First-principles data

beta-HgS, using the CdS cell parameters; Stillinger-Weber (force field) (remark: without LO-TO splitting); top zone-centre optical mode: 353 cm-1 [experiment: HgS (F-43m): highest zone-centre phonon = 177 cm⁻¹ (film, optical spectra)]
tetradymite-type Sb<sub>2</sub>SeTe<sub>2</sub>, +2.25% uniaxial deformation along [11-20]; SevenNet-0+D3(BJ) (machine-learned potential) (remark: without LO-TO splitting); top zone-centre optical mode: 174 cm-1 [experiment: unstrained Sb2SeTe2 (rhombohedral tetradymite-type, R-3m): highest zone-centre phonon = 168 cm⁻¹ (300 K, polarised micro-Raman)]
hexagonal close-packed Ir; PET-OMat-S (machine-learned potential); minimum optical phonon frequency ω<sub>min</sub> at the Γ point (imaginary modes negative): 108.7 cm-1
BiCdS<sub>2</sub>Cl (space group Pnma), -1% (100) biaxial strain; GGA-PBE; energy relative to the unstrained structure: 0.861 meV/atom; average in-plane stress (σ<sub>xx</sub> + σ<sub>yy</sub>)/2 (tensile > 0): -0.577 GPa
TiZr<sub>2</sub>MoSi<sub>8</sub> (space group Amm2); PET-OMAD-S (machine-learned potential); E<sub>f</sub>: -0.61 eV per atom
SnO, sheet, uniaxially strained by +4.8% along a shortest lattice vector, transverse dimensions unchanged; HSEsol; VBM depth below vacuum: 5.93 eV
TaWS2Te2 (space group Cm), +3% uniaxial strain along [010], other dimensions held; rev-vdW-DF2; DOS near E<sub>F</sub> (about ±0.2 eV): 0.669 states/eV per atom; energy relative to the unstrained structure: 9.030 meV/atom; uniaxial stress (tension positive): 4.439 GPa
Ga<sub>2</sub>MnHf (space group Cmmm), using the TiMnGa<sub>2</sub> cell parameters; AM05; net magnetization: 0.51 Bohr magnetons per atom
PbCa<sub>3</sub> (space group Pm-3m), -1.6% uniaxial deformation along [001]; GGA-PBEsol; avg. Fermi velocity v<sub>F</sub>: 2.565 10⁵ m/s; energy relative to the unstrained structure: 0.984 meV/atom; uniaxial stress (tension positive): -0.686 GPa
VMnO<sub>4</sub> (space group Cmmm); GGA-PBEsol; mass density: 5.027 g/cm3; mean NN distance: 1.884 Å; lattice constant a: 6.290 Å; cell length b: 6.356 Å; lattice constant c: 2.807 Å; average distance from the Mn site to its 6 nearest neighbors: 1.889 Å
PtCoNi6 (space group P4/mmm); MACE-MPA-0 (machine-learned potential); E<sub>f</sub>: -0.03 eV per atom
NbCu<sub>3</sub>Se<sub>2</sub>S<sub>2</sub> (space group Cmm2); PET-MAD-S 1.6 (machine-learned potential); E<sub>f</sub>: -0.68 eV per atom
GaSc<sub>3</sub>P<sub>4</sub> (space group Cm); GGA-PBEsol; elastic Debye temperature θ<sub>D</sub>: 194.6 K
sphalerite (ZnS), under an applied pressure of 1.5 GPa; GGA-PBE; static k value: 9.1 [experiment: ZnS (F-43m) at ambient pressure: static permittivity = 8.9 (300 K, oscillator fit to infrared reflectivity)]
TaNb2N3 (space group Amm2); GGA-PBEsol; E<sub>f</sub>: -1.37 eV per atom
ZrHfPb<sub>2</sub>O<sub>6</sub> (space group R3m), under an applied pressure of 1.5 GPa; RPBE (remark: doubtful); hole effective mass m<sub>h</sub>* harmonically averaged over directions: 0.890 m_0
Al<sub>2</sub>YScO<sub>6</sub> (space group I-42m); GGA-PBEsol; mass density: 4.880 g/cm3; mean NN distance: 1.936 Å; lattice constant a: 5.142 Å; lattice constant c: 7.305 Å; average distance from the Sc site to its 12 nearest neighbors: 2.586 Å
PdPt<sub>3</sub>Si<sub>2</sub> (space group Amm2), +2% (010) biaxial strain; GGA-PBEsol; d<sub>max</sub> from Pd to its first coordination shell: 2.896 Å; strain perpendicular to the (010) plane: -2.798 %
1T-phase WSe<sub>2</sub>; rev-vdW-DF2; volume: 20.5 Å3/atom [experiment: WSe2 (P63/mmc): volume = 20.15 Å³/atom (diffraction)]
ordered InSb<sub>0.5</sub>As<sub>0.5</sub> (space group I2<sub>1</sub>2<sub>1</sub>2<sub>1</sub>); PBE0 (remark: doubtful: it includes the strain energy of another functional's geometry); energy relative to the P-4m2 ordering with 33% unlike pairs: -7.316 meV/atom
Al, -2% uniaxial deformation along [111]; GGA-PBE; DOS near E<sub>F</sub> (about ±0.2 eV): 0.392 states/eV per atom; avg. Fermi velocity v<sub>F</sub>: 14.85 10⁵ m/s; energy relative to the unstrained structure: 1.717 meV/atom; uniaxial stress (tension positive): -2.089 GPa
LuTaO4 (space group P-4m2); RPBE (remark: doubtful: it includes the strain energy of another functional's geometry); E<sub>f</sub>: -2.75 eV per atom
Al<sub>2</sub>Ga<sub>2</sub>P<sub>3</sub>As (space group R3m); GGA-PBE; volume: 21.5 Å3/atom
2H-Si<sub>0.5</sub>Ge<sub>0.5</sub>; revPBE (remark: doubtful: it includes the strain energy of another functional's geometry); total energy with respect to the Cm structure: 21.45 meV/atom
ZnGeN<sub>2</sub> (space group P-6m2), using the ZnSiN<sub>2</sub> cell parameters; PBE+D3(BJ); DOS near E<sub>F</sub> (about ±0.2 eV): 0.376 states/eV per atom
Li2AgSb (space group Fm-3m); GGA-PBEsol (remark: doubtful: differences from other cells or methods may come from unequal k-meshes, smearings or other settings); elastic stiffness constant C<sub>11</sub>: 42.66 GPa; elastic stiffness constant C<sub>12</sub>: 53.13 GPa; elastic stiffness constant C<sub>44</sub>: 46.74 GPa
Al<sub>6</sub>GaN<sub>7</sub> (space group R3m), +3% equibiaxial strain in (0001), other strain components zero; GGA-PBEsol; mean NN distance: 1.919 Å; minimum first-shell coordination distance d<sub>min</sub> of Ga: 1.965 Å; d<sub>max</sub> from Ga to its first coordination shell: 1.975 Å
Pt<sub>2</sub>PdSe<sub>3</sub> (space group Cmc2<sub>1</sub>); PET-MAD-S 1.6 (machine-learned potential) (remark: without LO-TO splitting); top zone-centre optical mode: 269 cm-1
Ta<sub>4</sub>CN (space group P-3); PET-MAD-S 1.6 (machine-learned potential); volume: 13.5 Å3/atom
ZrSiO<sub>4</sub> (space group F-43m); AM05 (remark: without LO-TO splitting); top zone-centre optical mode: 1047 cm-1 [experiment: ZrSiO4 (zircon, tetragonal, I41/amd): highest zone-centre phonon = 1008 cm⁻¹ (Raman spectroscopy)]
ordered Sn<sub>0.2</sub>Si<sub>0.3</sub>Ge<sub>0.5</sub> (space group C2); HSE06; computed band gap: 1.03 eV
VSSe, sheet, on the lattice of MoSSe; GGA-PBEsol (remark: doubtful); vacuum work function: 5.79 eV